Formula & Symmetry & Case & Theory & Remark & Result & lab value \\
\hline
ZrSiS & P4/nmm & (100) surface, 12.4 Å film & DFT (PBEsol) & - & WF 4.56 eV & - \\
B1 lithium chloride(110) slab & - & thickness t = 5.4 Å & hybrid DFT (HSE06) & - & theoretical bandgap 5.73 eV & bulk LiCl (rock salt, Fm-3m): band gap = 9.4 eV (mostly low-temperature values) \\
zinc-blende SiGe & F-43m & (110) surface, 9.8 Å film, hydrogen-capped & DFT (PBE) & - & ionization potential 4.52 eV & - \\
WGeSi(001) slab & Cmcm & thickness t = 4.6 Å & DFT (r2SCAN) & - & electronic density of states near the Fermi level (within about 0.2 eV) 0.770 states/eV per atom & - \\
SnGeS$_{4}$ & P3m1 & - & DFT (LDA) & - & theoretical maximum gap around the Fermi energy 0.469 eV; theoretical E$_{gap}$ (HOMO-LUMO) 0.469 eV & - \\
InAlSc$_{4}$N$_{6}$ & C2/m & Sc-site Cd ($\mathrm{Cd_{Sc}}$) (site 1 of 2), substitution level 1/8 & DFT (PBEsol) & doubtful: a missing or small moment may come from starting with too little spin, or none & net spin magnetic moment per cell 0.000 Bohr magnetons; largest on-site spin moment 0.000 Bohr magnetons & - \\
1T-hafnium diselenide & P$\bar{3}$m1 & - & DFT (LDA) & doubtful: the gap is so narrow that the bands may be crossed or inverted & theoretical direct gap E$_{g}$,dir 1.189 eV & smallest direct gap = 2.02 eV (1T, reflectivity) \\
SnS (tin monosulfide) & - & 2D sheet & DFT (PBEsol) & - & EA 3.22 eV & - \\